Simulation summary

r²SCAN gives Ba2Au2Ag2Sn3Ge (C2, no. 5) an enthalpy of formation of -0.5 eV per atom.

HSE gives L12 ZrAl3 (Pm-3m, no. 221) an enthalpy of formation of -0.5 eV per atom. Measurements on ZrAl3 (I4/mmm) find a formation enthalpy of -206 kJ/mol (at 298 K, by solution calorimetry).

GGA-PBEsol predicts that Al5N3As2 (R3m) has an enthalpy of formation of -0.7 eV per atom.

LDA gives ZnScSe2 (R-3m) an enthalpy of formation of -1.0 eV per atom.

LAK predicts that BeHgZnSe3 (Imm2, no. 44) (remark: doubtful: it includes the strain energy of another functional's geometry) has an enthalpy of formation of -0.5 eV per atom.

optB88-vdW gives BaPtSi3 (I4mm, no. 107) an enthalpy of formation of -0.5 eV per atom.

r²SCAN gives Fr2K4I4BrCl (Cm, no. 8) an enthalpy of formation of -1.9 eV per atom.

r²SCAN predicts that TaIr3 (P6_3/mmc, no. 194) has an enthalpy of formation of -0.7 eV per atom.

r²SCAN predicts that Mg2CdHg4Te7 (R3m) has an enthalpy of formation of -0.5 eV per atom.

HSE gives Ca2Al3 (Fdd2, no. 43) an enthalpy of formation of -0.3 eV per atom.

MACE-MPA-0 (machine-learned potential) gives Mg2ZrSO3 (Cm, no. 8) an enthalpy of formation of -2.6 eV per atom.

WC predicts that NbWO4 (Cmmm, no. 65) (remark: doubtful: it includes the strain energy of another functional's geometry) has an enthalpy of formation of -2.3 eV per atom.

r²SCAN predicts that TaVIr2O8 (Immm, no. 71) has an enthalpy of formation of -1.9 eV per atom.

r²SCAN predicts that ZrTa2Nb2 (C2/m, no. 12) has an enthalpy of formation of 0.1 eV per atom.

optB88-vdW gives MgCdZnS3 (R3m) (remark: doubtful: it includes the strain energy of another functional's geometry) an enthalpy of formation of -1.1 eV per atom.

r2SCAN+rVV10+SOC predicts that SrSn5Te6 (C2/m, no. 12) has an enthalpy of formation of -0.5 eV per atom.